compound, symmetry, system, expt., functional, remark, result
SnHfSr2O6, I4/m, -1% axial strain in the [110] direction, -, HSE06@PBE, -, calculated bandgap energy 6.39 eV
RbOs2O6, Fd-3m, +1.5% uniaxial strain along [001], "unstrained RbOs2O6 (Fd-3m): band gap = 0 eV (a metal, no gap)", DFT (PBEsol), -, calculated bandgap energy 0.00 eV
Fe8MoW3, P3m1, -, -, r2SCAN meta-GGA, -, net magnetization 1.65 μB/atom
HfSc2O5, Cmc2_1, -, -, MACE-MPA-0 (machine-learned potential), -, min. optical phonon freq. at Γ (imag. as negative) 87.84 cm-1
TiSi3O8, Cmmm, -, -, MACE-MPA-0 (machine-learned potential), -, V/N 8.6 Å3/atom
AlN, -, two-dimensional crystal, -, rSCAN, doubtful, min. optical phonon freq. at Γ (imag. as negative) 441.9 cm-1
Sc3BN4, Pm, at 9 GPa, -, DFT (PBEsol), -, maximum distance from B to its first-shell neighbors 1.530 angstrom; volume change -6.246 %
Zn4MgS3Se2, R3m, +1.2% axial strain in the [1-100] direction, -, DFT (PBE), -, length of lattice vector c 48.55 angstrom; density 4.035 g/cm^3; average nearest-neighbor distance 2.407 angstrom; minimum first-shell distance around S 2.355 angstrom; maximum distance from S to its first-shell neighbors 2.471 angstrom; mean lateral strain ε_lat -0.347 %
CdZnTe2, R3m, -, -, SevenNet-l3i5 (machine-learned potential), -, V/N 32.9 Å3/atom
AlCuAu, P3m1, 9 GPa, -, rev-vdW-DF2, -, electronic density of states near the Fermi level (within about 0.2 eV) 0.292 states/eV per atom; Fermi-surface average of v_F 8.927 10⁵ m/s
Pb4SSeTe2, C2/m, -, -, MACE-MPA-0 (machine-learned potential), without LO-TO splitting, highest-frequency Γ mode without LO–TO splitting 161 cm-1
AlInO3, R3m, -, -, GW (G0W0@PBEsol), -, calculated E_g^dir 4.194 eV